MoW3S8 [Imm2], -1% biaxial strain in the (010) plane by LDA -> volume 16.6 Å³/atom
HfGeTe₄ [Cmc2₁], under biaxial strain of +1.5% in the (010) plane by rev-vdW-DF2 -> volume 30.7 Å³/atom [experiment: unstrained HfGeTe4 (Cmc21): volume 29.03 Å³/atom (290 K, diffraction)]
ordered Hg₀.₅Zn₀.₅Se [P3m1] by Stillinger-Weber (force field) -> volume 25.3 Å³/atom
WC-type tungsten mononitride, uniaxial strain ε = -1.5% along [112̄0] by PBE -> volume 10.3 Å³/atom [experiment: unstrained WN (P-6m2): volume 10.23 Å³/atom (diffraction)]
A15 GaNb₃ by SevenNet-l3i5 (machine-learned potential) -> volume 17.6 Å³/atom [experiment: volume 17.21 Å³/atom (diffraction)]
Sb2S3 [P61], at 2 GPa by PET-OMat-S (machine-learned potential) -> volume 27.4 Å³/atom [experiment: Sb2S3 (Pnma) at ambient pressure: volume 24.37 Å³/atom (diffraction)]
AlGaNSb [R3m], at a pressure of 4 GPa by PBEsol -> volume 16.9 Å³/atom
La₂Be₃P₄ [P6̄m2] by PBE -> volume 22.4 Å³/atom
WMo3N4 [C2/m], +3% uniaxial strain along [010] by r2SCAN -> volume 10.2 Å³/atom
W₃Ta₂ZrC₆ [Cm] by PBE -> volume 11.1 Å³/atom
Cu₃Pt [C2/m], under biaxial strain of -0.75% in the (100) plane by MACE-MPA-0 (machine-learned potential) -> volume 12.9 Å³/atom
Cr₂Sr₃O₆ [R3̄c] by PBE+U -> volume 13.6 Å³/atom
SrSi₆N₈ [Imm2] by PET-OMat-S (machine-learned potential) -> volume 12.0 Å³/atom [experiment: volume 11.64 Å³/atom (diffraction)]
HfW₃S₈ [P6̄m2] by PBE+D3(BJ) -> volume 18.3 Å³/atom
Ni₅Lu [P6/mmm], uniaxial strain ε = -1% along [11̄00] by MACE-MPA-0 (machine-learned potential) -> volume 13.2 Å³/atom [experiment: unstrained Ni5Lu (P6/mmm): volume 13.39 Å³/atom (diffraction)]
PdNiSi [F4̄3m] by PBEsol -> volume 13.7 Å³/atom